InGaBSb3 [P3m1] | RPBE | cell volume per atom 29.4 Å³ per atom
HfZrGe2O8 [I-4] | MACE-MPA-0+D3(BJ) (machine-learned potential) | single-crystal elastic constant C44 77.60 GPa | ν (Hill average) 0.312 | polycrystalline P-wave velocity 6.964 km/s | transverse sound velocity vt of the polycrystalline aggregate 3.641 km/s | Debye temperature from elastic constants 553.0 K
RbCu3S2 [C2/m] | DFT (PBEsol) | cell volume per atom 18.0 Å³ per atom
NbTi3Si2Ge2 [Pm], (001) in-plane biaxial strain of +3%, no out-of-plane cell relaxation | r2SCAN+D3(BJ) (remark: doubtful: it includes the strain energy of another functional's geometry) | energy relative to the unstrained structure 46.75 meV/atom
Cd4S3Te [Cm], external pressure of 4 GPa | DFT (PBE) | hole eff. mass (directional harmonic avg.) 0.269 m0
TlGaTe2 [P4/mmm] | DFT (PBEsol) (remark: doubtful) | electronic DOS in a window of about ±0.4 eV centered on the Fermi energy 0.549 states/eV per atom
Hf2ZrGeO8 [Cmmm] | DFT (PBEsol) | cell volume per atom 11.7 Å³ per atom
TaGe2Sb [P3m1], on the lattice of VGe2Sb | DFT-LDA | electronic DOS in a window of about ±0.4 eV centered on the Fermi energy 0.553 states/eV per atom
In8SeSTe6 [Cmm2] | HSE06 hybrid DFT | calculated bandgap energy 0.41 eV
LaLuO3 [P3m1], under uniaxial strain of +2% in the [0001] direction, other dimensions fixed | PBE0@PBE | calculated lowest direct bandgap 6.873 eV; vs measured: LaLuO3 (Pnma): optical gap = 5.6 eV (at an unstated temperature, on a single crystal)
Ni6SbS2 [I4mm] | DFT-LDA | electronic DOS in a window of about ±0.2 eV centered on the Fermi energy 0.804 states/eV per atom
2H-SiC [P63mc] | DFT-LDA | cell volume per atom 10.2 Å³ per atom; vs measured: volume = 10.34 Å³/atom (diffraction)
IrMn [P4/mmm], -1.5% uniaxial deformation along [110] | DFT (PBE) (remark: doubtful) | net magnetic moment μ 0.53 μB/atom
Nb3CN2 [C2/m] | PET-MAD-S 1.6 (machine-learned potential) | lowest optical phonon frequency at Γ (imaginary shown as negative) -88.97 1/cm
IrCu [P-6m2] | DFT-LDA | electronic DOS in a window of about ±0.2 eV centered on the Fermi energy 1.144 states/eV per atom | mean carrier speed at the Fermi energy 3.069 10⁵ m/s
TaNbV2O10 [Pm], biaxial ε∥ = +2.4%, (100) plane | DFT (PBEsol) | static dielectric constant 82.0
Ti2N2O [Cmc21] | DFT (PBE) | isotropic shear modulus μ (Hill approximation) 29.43 GPa | Hill-averaged Young's modulus 80.44 GPa | ν (Hill average) 0.367 | polycrystalline P-wave velocity 7.093 km/s | transverse sound velocity vt of the polycrystalline aggregate 3.253 km/s
CoAg2Cu2 [R3m], biaxial ε∥ = +1.5%, (0001) plane | r2SCAN meta-GGA | cell volume per atom 14.2 Å³ per atom
CuCrTiS4 [Imma], +0.5% biaxial strain in the (100) plane | r2SCAN meta-GGA | calculated bandgap energy 0.00 eV
Mg3Zn5S8 [Pm] | DFT-LDA | hole eff. mass (directional harmonic avg.) 0.473 m0
BiMnO3 [P4mm] | rev-vdW-DF2 | calculated bandgap energy 0.00 eV; vs measured: BiMnO3 (monoclinic distorted perovskite, C2/c): band gap = 0.9 eV (powder, soft X-ray emission and absorption)
wurtzite AlN [P63mc], -1% uniaxial strain along [11-20] | DFT-LDA (remark: without LO-TO splitting) | maximum zone-center phonon frequency (no LO-TO splitting) 736 1/cm; vs measured: AlN (F-43m): highest zone-centre phonon = 646 cm⁻¹ (film, infrared spectroscopic ellipsometry)
Co7Cu3 [Amm2], +2% uniaxial strain along [010], other dimensions held | DFT (PBEsol) | electronic DOS in a window of about ±0.2 eV centered on the Fermi energy 0.817 states/eV per atom | degree of spin polarisation around EF -55.76 % | maximum spin magnetic moment on a single atom 1.657 Bohr magnetons | energy relative to the unstrained structure 4.763 meV/atom | uniaxial tensile stress (negative in compression) 6.642 GPa
BAlAsSb [Pmm2] | DFT (PBEsol) | cell volume per atom 20.6 Å³ per atom